Formula; Space group; Case; Theory; Remark; Top optical phonon [cm-1]; observed
chlorargyrite (AgCl); -; -3% (111) biaxial strain, out-of-plane dimension fixed; PBE; without LO-TO splitting; 126; unstrained AgCl (Fm-3m): highest zone-centre phonon 105 cm⁻¹ (290 K, far-infrared reflection)
AlB2-type YB₂; -; -; LDA; without LO-TO splitting; 637; -
CsNaMnH6; F-43m; -; PBE; without LO-TO splitting; 1676; -
ordered CuCl₀.₅I₀.₅; P3m1; -; GFN1-xTB (tight binding); without LO-TO splitting; 232; -
Nb3 Sb1; Pm3̄n; -3.6% (001) biaxial strain; r²SCAN; without LO-TO splitting; 275; unstrained Nb3 Sb1 (Pm-3n): highest zone-centre phonon 257 cm⁻¹ (single crystal, 283 K, Raman scattering)
Fe2 Mn1 Ni8 Pd1; Pmmm; -; MACE-MPA-0 (machine-learned potential); without LO-TO splitting; 259; -
Ag1 Au2 Bi1; P6̄m2; -; PET-OMat-S (machine-learned potential); without LO-TO splitting; 153; -
Br1 I5 K2 Si1; I4mm; -; MACE-MPA-0 (machine-learned potential); without LO-TO splitting; 271; -
ordered ZnS₀.₇₅Se₀.₂₅; P3m1; -; PBEsol; without LO-TO splitting; 335; -
Al1 Cu1 Se4 Si1; I4̄; +1.5% (001) biaxial strain; PET-OMat-S (machine-learned potential); without LO-TO splitting; 396; -
rock-salt HfC; Fm-3m; -; PET-OMAD-S (machine-learned potential); without LO-TO splitting; 399; -
zinc-blende SiGe; F-43m; -; RPBE; without LO-TO splitting; 395; Si0.5Ge0.5 (diamond-type random alloy, Fd-3m): highest zone-centre phonon 490 cm⁻¹ (film, 300 K, Raman scattering)
As2 C1 Sc2 Sr2; P6̄m2; -; SevenNet-l3i5 (machine-learned potential); without LO-TO splitting; 461; -
ordered CdS₀.₇₅Se₀.₂₅; P3m1; -; PBE; without LO-TO splitting; 279; -
Ag4 As1 Sb1 Sr1; R3m; -; PET-OMAD-S (machine-learned potential); without LO-TO splitting; 160; -
PbSnSe2; Pmm2; -; CHGNet 0.3.0 (machine-learned potential); "doubtful; without LO-TO splitting"; 74; -
Ba1 Pb3; Pm3̄m; -; AM05; without LO-TO splitting; 114; -
GaY2BN4; Cm; -; PET-OMat-S (machine-learned potential); without LO-TO splitting; 1631; -
hexagonal close-packed Ru; -; +0.75% (0001) biaxial strain; PBEsol; without LO-TO splitting; 268; -
Au4 In1; P6̄m2; -; PET-OMat-S (machine-learned potential); "doubtful: it relaxed to a cell whose proportions differ from the given one's by over 8%; without LO-TO splitting"; 147; -
α-cristobalite SiO2; P41212; +1.5% shear strain between [110] and [001]; PBEsol; without LO-TO splitting; 1177; unstrained SiO2 (P41212): highest zone-centre phonon 1196 cm⁻¹ (powder, infrared spectroscopy)
Bi1 O6 Pb2 Ta1; P4/mmm; -; MACE-MPA-0 (machine-learned potential); without LO-TO splitting; 759; -
N2 Rb1; I4/mmm; +1.5% (100) biaxial strain; r²SCAN; without LO-TO splitting; 1995; -
Ag1 Rh1 Ru2; P3m1; -; PET-OMat-S (machine-learned potential); without LO-TO splitting; 274; -
Mo2Te3S; -; sheet; Stillinger-Weber (force field); without LO-TO splitting; 458; -
Pd1 Pt3 Si4; Pm; -; LDA; without LO-TO splitting; 412; -
ScAlO3; R3c; -; MACE-MPA-0+D3(BJ) (machine-learned potential); without LO-TO splitting; 718; -
Al2 As1 C1 Tl1; P4mm; -; LDA; without LO-TO splitting; 606; -
C2 Ge1 Pb3; P3m1; -; PET-OMAD-S (machine-learned potential); without LO-TO splitting; 476; -
Cd4 Pt1 Rh1; I4/mmm; -; PBE; without LO-TO splitting; 204; -
ordered Hg₀.₅Cd₀.₅S; P4/mmm; -; PBEsol; without LO-TO splitting; 257; -
cubic perovskite CsHgCl₃; -; under uniaxial strain of +0.75% in the [110] direction; PBE; without LO-TO splitting; 192; -